Computed values

With GGA-PBE, we obtain for tetragonal Ba2AlVSe6 (P4/mmm, tetragonal) an atomic volume of 25.6 Å³/atom.
With GGA-PBE, we obtain for hR3-CaSi2 (initial structure: R-3m, variant 1) a near-Fermi-level density of states (DOS, window half-width ≈ 0.2 eV) of 0.234 states/eV per atom and an avg. Fermi velocity v_F of 4.033 10⁵ m/s.
With MACE-MPA-0 (machine-learned potential), we obtain for CsAu3Se2 (P-3m1) an atomic volume of 34.0 Å³/atom. In experiments on it, the volume is 29.64 Å³/atom (diffraction).
With SCAN, we obtain for NaLiTaNbO6 (R3) an atomic volume of 11.4 Å³/atom.